First-principles data

sodium strontium oxide (Na₂SrO₂) (space group P3̄m1) by SevenNet-l3i5 (machine-learned potential) => volume 15.6 Å³ per atom
potassium thallium fluoride (KTl₃F₄) (space group Pm) by PBEsol+D3 => energy of formation -2.15 eV per atom
Pt-Ga-Al compound Pt₄GaAl₃ (space group P4/mmm) by DFT-PBEsol => energy of formation -0.82 eV per atom
Na₂Rb₂SeTe (space group P4mm) by PET-MAD-S 1.6 (machine-learned potential) => bulk modulus 20 GPa
Mg-La-Pt-Zn compound MgLaPt₂Zn₂ (space group P3̄m1) by DFT-HSE06 => lowest optical phonon at the zone centre (negative if imaginary) 60.14 cm⁻¹
AuKICl (space group R3m) by WC => volume 45.3 Å³ per atom
Ga₂Na₂SSe₃ (space group C2) by AM05 => volume 25.7 Å³ per atom
β-diniobium carbide by AM05 => calculated band gap 0.00 eV [measured: NbC0.5 (alloy, orthorhombic): band gap = 0 eV (a metal, no gap)]
beta-As2Te3 (space group R-3m) by BEEF-vdW => volume 29.9 Å³ per atom [measured: As2Te3 (C2/m): volume = 28.47 Å³/atom (diffraction)]
Ba-Ca-Bi compound Ba₂CaBi₂ (space group P3̄m1) by DFT-PBEsol => shear modulus (Hill average) 9.22 GPa, Young's modulus (Hill average) 24.83 GPa, elastic constant C11 40.12 GPa, elastic constant C12 25.34 GPa, elastic constant C13 16.69 GPa, elastic constant C33 44.31 GPa
monoclinic hafnium oxide (space group P2₁/c), -3.6% axial strain along [100] at fixed cross-section by PBE0 => calculated smallest direct gap 6.610 eV [measured: unstrained HfO2 (monoclinic, P21/c): smallest direct gap = 5.61 eV (powder, 300 K, diffuse reflectance)]
Al₅P₂As₂Sb (space group I4̄m2), lattice fixed to that of Ga₅P₂As₂Sb by rSCAN => calculated band gap 1.15 eV
ZnBa₂SbO₆ (space group Fm3̄m) by DFT-r2SCAN => volume 13.7 Å³ per atom
NbTiGeSi3 (space group C2) by r²SCAN+D3(BJ) => energy of formation -0.53 eV per atom
rutile-type ruthenium dioxide, (001)-plane biaxial strain: -1.5% by DFT-r2SCAN => lowest optical phonon at the zone centre (negative if imaginary) 173.9 cm⁻¹
platinum (Pt) (space group Cmcm) by DFT-PBEsol => volume 15.1 Å³ per atom [measured: Pt (Fm-3m): volume = 15.09 Å³/atom (diffraction)]
lanthanum yttrium germanide (LaYGe₂) (space group Amm2) by DFT-PBEsol => Poisson's ratio (Hill average) 0.249, longitudinal speed of sound in a polycrystal 4.653 km/s, transverse speed of sound in a polycrystal 2.688 km/s, elastic Debye temperature 307.4 K
Ca₂BN₂H (space group R3̄m) by DFT-PBEsol (remark: without LO-TO splitting) => top optical phonon 1770 cm⁻¹
MgCd5S6 (space group Cm), -2.4% biaxial strain in the (010) plane by BEEF-vdW => calculated band gap 1.41 eV
TiTaCu (space group P4/nmm) by HISS => density of states within about 0.2 eV of the Fermi level 0.780 states/eV per atom
V-Ru compound V₃Ru (space group Immm), lattice fixed to that of Nb₃Ru by r²SCAN+SOC => density of states within about 0.2 eV of the Fermi level 0.837 states/eV per atom, mean Fermi velocity 3.144 10⁵ m/s
silver carbonate (Ag₂CO₃) (space group P2₁/m), at 4 gigapascals by DFT-r2SCAN => longest distance from O to its first shell of neighbours 1.301 Å, change in volume -6.367 %
tetragonal diiron boride (space group I4/mcm), at 8 gigapascals by DFT-r2SCAN => volume 8.9 Å³ per atom [measured: Fe2B (I4/mcm) at ambient pressure: volume = 9.24 Å³/atom (diffraction)]
magnesium zinc oxide (Mg₅ZnO₆) (space group R32), (0001)-plane biaxial strain: -0.5% by DFT-r2SCAN => mean lattice thermal conductivity at 300 K 27.32 W/(m K), lattice thermal conductivity across the c axis at 300 K 20.73 W/(m K), lattice thermal conductivity along the c axis at 300 K 40.50 W/(m K), mean lattice thermal conductivity at 300 K with a single isotope of each element 28.26 W/(m K)
Zn4SSe3 (space group Pmmm) by PET-MAD-S 1.6 (machine-learned potential) => volume 18.1 Å³ per atom
Ge₂Te₃Se (space group Cm) by rVV10 => volume 33.0 Å³ per atom
zinc-blende aluminum antimonide by DFT-HSE06 => calculated smallest direct gap 2.264 eV [measured: smallest direct gap = 2.3 eV (zincblende, 0 K, at zone centre)]
BiKSSe (space group R3m) by DFT (LDA) (remark: doubtful) => hole mass (harmonic mean over directions) 1.678 m_e
CaAgGa2Ge (space group I4mm) by DFT-r2SCAN => density of states within about 0.2 eV of the Fermi level 0.205 states/eV per atom, Drude plasma energy (mean over directions) 4.703 eV, Drude plasma energy (in the basal plane) 5.555 eV, Drude plasma energy (along c) 2.157 eV, resistivity times mean free path, ρλ (mean over directions) 22.15 10⁻¹⁶ Ω m², resistivity times mean free path, ρλ (in the basal plane) 16.06 10⁻¹⁶ Ω m²
NbGeAs (space group P4/nmm) by DFT-HSE06 => calculated band gap 0.00 eV
YSrNO (space group P4/mmm) by DFT-HSE06 => calculated smallest direct gap 1.646 eV
calcium disulfide (CaS₂) (space group I4/mcm) by rMS-RPBEl => calculated smallest direct gap 2.521 eV